Task: estimate the r2SCANh result for NbTi7Ca32N32 (No. 1) (remark: the magnetic order is undecided).
Answer: net magnetic moment μ 0.01 μB per atom

Task: estimate the r2SCAN+rVV10 result for Pb3K2I8 (No. 12).
Answer: density 4.73 g cm⁻³, energy relative to competing phases 31 meV/atom and E_coh 2.75 eV atom⁻¹

As measured, WCaO4 (I41/a) has a shear modulus of 37 GPa and a Young's modulus of 96 GPa.
Task: estimate the r2SCAN result for WCaO4 (No. 13).
Answer: shear modulus G 36 GPa and modulus of elasticity in tension 94 GPa

Task: estimate the r2SCAN+rVV10 result for α-Hg (No. 166).
Answer: ΔH_f 0.00 eV atom⁻¹

Task: estimate the r2SCAN result for a (100)-oriented surface of MnTbO3 (No. 62).
Answer: surface energy 1.17 J/m²

Q: What does r2SCAN give for Ru2SeS3 (No. 4)?
A: The bulk modulus K is 172 GPa.

Task: estimate the r2SCAN result for Ag2ZrSe3 (C2/m).
Answer: bulk modulus K 39 GPa

Task: estimate the HSE06 result for GaZnON (No. 29).
Answer: theoretical direct band gap 2.68 eV and theoretical electronic band gap E_g with SOC included 2.68 eV

Task: estimate the r2SCAN result for Ti2K2O5 (No. 12).
Answer: bulk modulus K 69 GPa

Q: What does a fit to the RPA's screening (on r2SCAN's bands) give for As2Te2Se (R-3m)?
A: The range-separation parameter μ is 1.21 Å⁻¹.

Q: What does HSEsol give for BiK2Cl5 (No. 62)?
A: The net magnetic moment μ is 0.00 μB per atom.

Task: estimate the a Pourbaix diagram (r2SCAN, with tabulated energies of ions and oxides) result for tetragonal ZrO2 (pH: 7).
Answer: ΔG_pbx (pH 7, 1.23 V) 0.00 eV atom⁻¹, mole fraction of constituent elements other than O and H leached or evolved as gas at 1.23 V, pH 7 0.00 % and Pilling–Bedworth ratio for the O-containing solids formed at pH 7 and 1.23 V 0.0

Task: estimate the band alignment (HSE06, as a correction to r2SCAN+rVV10) result for a (010)-oriented surface of bismite (Bi2O3).
Answer: CBM energy above the H⁺/H₂ level at pH 7 (HSE06) 1.82 eV, band-edge overpotential for oxygen evolution χ(O₂) at pH 7 (HSE06) 0.27 eV and HSE06 limiting driving force for water splitting at pH 7 on the most stable surface 0.27 eV

Task: estimate the RPBE result for a (110)-oriented surface of Mo2TaTi2 (No. 139) (slab: large).
Answer: RPBE-calculated oxygen adsorption energy ΔE_O* -2.331 eV

Q: What does r2SCAN give for Lu8Y7MoO18(O2)7 (Cm) (remark: the magnetic order is undecided)?
A: The largest atom-resolved magnetic moment is 0.42 μB, the magnetisation μ_0M is 0.02 T and the energetic preference for ferromagnetism over the lowest-lying alternative ordering is 0.0 meV per magnetic atom.

Q: What does r2SCAN give for LiNd2Si2 (P4/mbm)?
A: The ΔH_f is -0.67 eV atom⁻¹.

Task: estimate the r2SCAN+rVV10 result for SnIn2ZnO6 (No. 73).
Answer: ΔH_f -1.84 eV atom⁻¹

Task: estimate the HSE06 result for CuGd3O6 (No. 2).
Answer: theoretical energy gap 2.25 eV

Task: estimate the HSE06 result for stannite SnZnAg2Te4.
Answer: theoretical direct band gap 0.41 eV

Q: What does r2SCAN give for CdPtZr (No. 194)?
A: The energy cost of the most favourable interchange of two atoms of different species is 1.38 eV.

Task: estimate the rev-vdW-DF2 result for AlAcO3 (No. 221).
Answer: ΔH_f -3.51 eV atom⁻¹

Task: estimate the r2SCAN+rVV10 result for Sc6SbSe5 (No. 12).
Answer: ΔH_f -1.71 eV atom⁻¹

Q: What does DD-r2SCANH with spin-orbit coupling give for sulvanite-type VCu3Te4?
A: The DD-r²SCANH E_g(min. direct) − E_g(fundamental) is 0.34 eV.

Task: estimate the r2SCAN result for IrU (No. 63).
Answer: energy cost of the most favourable interchange of two atoms of different species 3.67 eV

Q: What does r2SCAN give for TlPdTb (No. 189)?
A: The ΔH_f is -0.74 eV atom⁻¹.

Task: estimate the r2SCAN result for a (211)-oriented surface of Y3Ge2 (No. 127).
Answer: work function 3.30 eV

Q: What does HSE06 give for Ca2BiScO6 (P21/c)?
A: The theoretical direct band gap is 3.88 eV.

Q: What does r2SCAN+rVV10 give for Tb2TeSe2 (No. 71)?
A: The density is 6.27 g cm⁻³ and the energy relative to competing phases is 20 meV/atom.

Q: What does r2SCAN give for Ir2LaB2 (No. 70)?
A: The ΔH_f is -0.85 eV atom⁻¹.

Task: estimate the r2SCAN+rVV10 result for cubic SnNb3 (remark: the magnetic order is undecided).
Answer: net magnetic moment μ 0.13 μB per atom

Task: estimate the HSE06, intrinsic part, bands filled at 300 K result for OsSbTe (No. 14).
Answer: spin Hall conductivity σ_SH from the HSE06 hybrid functional -1 ħ/e S/cm and unconventional spin Hall conductivity (HSE06, spin polarisation along the spin flow) 5 ħ/e S/cm

Q: What does PBEsol give for a (001)-oriented surface of Zn2Ti4O (No. 12)?
A: The surface energy is 1.89 J/m².